monoclinic ordered Hf0.5Zr0.5S2 (P2_1/m) by HSE06@PBE -> computed smallest valence-to-conduction band gap at the same k-point 1.944 eV
trigonal Al3P2As (P3m1), +1% uniaxial deformation along [0001], cell otherwise fixed by GGA-PBE -> E_strained − E_unstrained 1.012 meV/atom, uniaxial stress (tension positive) 1.508 GPa
PtPd2Ni3Si3 (Pm), +1% biaxial strain in the (001) plane by optB88-vdW -> volume 13.5 Å3/atom
Ga2S3 (Imm2), at 4 GPa by WC -> computed smallest valence-to-conduction band gap at the same k-point 1.550 eV; vs measured: Ga2S3 (Cc) at ambient pressure: band gap 3.2 eV
CaHgF2I2 (R-3m) by HSE06@PBE -> computed smallest valence-to-conduction band gap at the same k-point 4.012 eV
Cs2PbO3 (Cmc21) by r²SCAN -> computed smallest valence-to-conduction band gap at the same k-point 1.842 eV
scheelite-type PWO (I4_1/a), under 6 GPa pressure by GGA-PBE -> volume 14.5 Å3/atom; vs measured: PbWO4 (I41/a) at ambient pressure: volume 14.99 Å³/atom (290 K, diffraction)
tetragonal Cd2MgSSe2 (I-4m2) by GGA-PBE -> elastic tensor component C13 41.05 GPa, elastic tensor component C33 58.98 GPa, elastic tensor component C44 22.98 GPa, ν_VRH 0.347, longitudinal wave speed c_L in a polycrystal 3.949 km/s, isotropic aggregate V_S 1.909 km/s